Simulation summary

compound & symmetry & case & measured & theory & remark & result \\
\hline
ordered AlP0.75As0.25 & #121 & - & - & DFT-LDA & without LO-TO splitting & top zone-centre optical mode 438 cm⁻¹ \\
wurtzite BP & - & -1% biaxial strain parallel to (0001) & unstrained BP (zincblende, F-43m): electron mass 0.67 m_e (300 K) & SCAN & - & CBM effective mass 0.34 m₀ \\
Si3Ge2Sn & #156 & +1% biaxial strain parallel to (0001) & - & DFT-LDA & - & E(ε) − E(0) 2.452 meV/atom; mean biaxial stress (tension positive) 1.738 GPa \\
ε-Hf3N2 & - & uniaxial [0001] strain of +2% & - & GGA-PBE & - & density of states N(E) averaged over approximately E_F ± 0.2 eV 0.331 states/eV per atom; E(ε) − E(0) 5.619 meV/atom; uniaxial tensile stress (negative in compression) 6.394 GPa \\
PdCd3 & #221 & uniaxial [001] strain of +3% & - & vdW-DF2 & - & density of states N(E) averaged over approximately E_F ± 0.2 eV 0.333 states/eV per atom; average Fermi velocity 11.20 10⁵ m/s; E(ε) − E(0) 1.515 meV/atom; uniaxial tensile stress (negative in compression) 0.760 GPa \\
ordered Sn0.75Ge0.25O & #12 & - & - & mBJ & - & orientationally averaged effective hole mass (harmonic average) 1.771 m₀ \\
Al5PAs4 & R3m & - & - & PBEsol+D3(BJ) & - & cell volume per atom 22 Å³/atom \\
InAuO & #123 & - & - & r²SCAN & doubtful: it relaxed to a cell whose proportions differ from the given one's by over 8% & density of states N(E) averaged over approximately E_F ± 0.2 eV 0.265 states/eV per atom; average Fermi velocity 5.565 10⁵ m/s \\
ordered Hf0.5Ti0.5O2 & #125 & relaxed from Pban & - & GW (G0W0 from PBE) & - & calculated direct band gap 4.839 eV \\
β-MoSi2 & - & - & MoSi2 (I4/mmm): Young's modulus 400 GPa (298 K); MoSi2 (tetragonal, I4/mmm): shear modulus 164.8 GPa (about 95% dense, 5.991 g/cc) & WC & - & arithmetic mean of the Voigt and Reuss shear moduli 156.2 GPa; VRH-averaged elastic modulus E 376.3 GPa; elastic stiffness constant C11 425.6 GPa; elastic stiffness constant C12 76.09 GPa; elastic stiffness constant C13 120.7 GPa; elastic stiffness constant C33 430.6 GPa \\
Pb2TeS5 & C2/c & - & - & GGA-PBEsol & - & cell volume per atom 25 Å³/atom \\
aragonite-type PbCO3 & - & - & refractive index 1.986 (cerussite, single crystal, at 589 nm, mean of the principal indices) & GGA-PBEsol & - & wavenumber of the lowest-lying optical phonon at the Brillouin zone centre (negative if imaginary) 28.85 cm⁻¹; average high-frequency dielectric constant 4.201; long-wavelength refractive index n_∞ averaged over polarisation directions 2.050 \\
Co2NiSn & #216 & - & - & DFT-LDA & - & E_f 0.0 eV per atom \\
CaMnSO2 & #123 & - & - & DFT-LDA & - & unit-cell edge length a 3.704 Å; cell parameter along the c axis 4.634 Å; crystal density 4.156 g cm⁻³; mean NN distance 2.098 Å; minimum distance from Mn to its nearest neighbors 1.852 Å; d_max from Mn to its first coordination shell 1.852 Å \\
CaMnSnO4 & #74 & uniaxial [100] strain of +1% & - & GGA-PBE & - & largest atomic spin magnetic moment 4.434 Bohr magnetons; E(ε) − E(0) 0.532 meV/atom; uniaxial tensile stress (negative in compression) 1.298 GPa \\
BaMgHfTiO6 & #216 & - & - & HSE & - & calculated band gap 2.9 eV \\
ordered Sn0.25Ge0.125Si0.625 & #156 & - & - & r²SCAN & - & unit-cell edge length a 4.009 Å; cell parameter along the c axis 13.50 Å; crystal density 3.980 g cm⁻³; mean NN distance 2.449 Å \\
Mg6ZnO7 & #166 & uniaxial [11-20] strain of +2% & - & rigid-ion Morse (force field) & - & cell volume per atom 10 Å³/atom \\
FeB-type TiSi & - & - & a = 6.55, b = 3.64, c = 4.99 Å (published cell of synthetic TiSi, on the paper's own axes), density 4.34 g/cm³ (FeB type) & GGA-PBEsol & - & unit-cell edge length a 6.452 Å; length of lattice vector b 3.623 Å; cell parameter along the c axis 4.964 Å; crystal density 4.348 g cm⁻³; mean NN distance 2.468 Å \\
Pb2ZrSnO6 & Pmm2 & - & - & GGA-PBEsol & - & cell volume per atom 14 Å³/atom \\
Sb4S3Te3 & C2/m & - & - & r2SCAN+rVV10 & - & cell volume per atom 29 Å³/atom \\
Sb2Sr2CaCu2O8 & #139 & - & - & PBE+D3(BJ) & doubtful & density of states N(E) averaged over approximately E_F ± 0.4 eV 0.160 states/eV per atom \\
BPS4 & I222 & +2.4% biaxial strain in the (001) plane & - & r2SCAN+D3(BJ) & - & wavenumber of the lowest-lying optical phonon at the Brillouin zone centre (negative if imaginary) 81.20 cm⁻¹ \\
InTe & #194 & lattice fixed to that of InSe & - & PET-MAD-S 1.6+D3(BJ) (machine-learned potential) & - & wavenumber of the lowest-lying optical phonon at the Brillouin zone centre (negative if imaginary) 20.85 cm⁻¹ \\
layered perovskite KLaTiO4 & - & - & - & revPBE & - & E_f -2.9 eV per atom \\
PtPd2NiSi4 & #6 & -1.6% biaxial strain parallel to (001) & - & PET-OMat-S (machine-learned potential) & - & cell volume per atom 14 Å³/atom \\
Mn2Co5Ni & #123 & - & - & GGA-PBEsol & doubtful & E_f 0.0 eV per atom \\
LiAg2Cl6 & P321 & - & - & GGA-PBEsol & - & E_f -0.6 eV per atom \\
CuZn2GaS4 & #121 & uniaxial [001] strain of +2% & - & r²SCAN & - & CBM effective mass 0.19 m₀ \\
WCrTe4 & #187 & - & - & revPBE & - & calculated band gap 0.0 eV \\
ordered Ga0.6Al0.4As0.2Sb0.8 & #44 & +4.5% shear, axes [100] and [001] & - & PET-OMat-S (machine-learned potential) & - & E(ε) − E(0) 6.899 meV/atom; τ 1.698 GPa \\
WMo2S4Se2 & #156 & uniaxial [1-100] strain of +1.5% & - & PBE0@PBE & - & calculated band gap 1.7 eV \\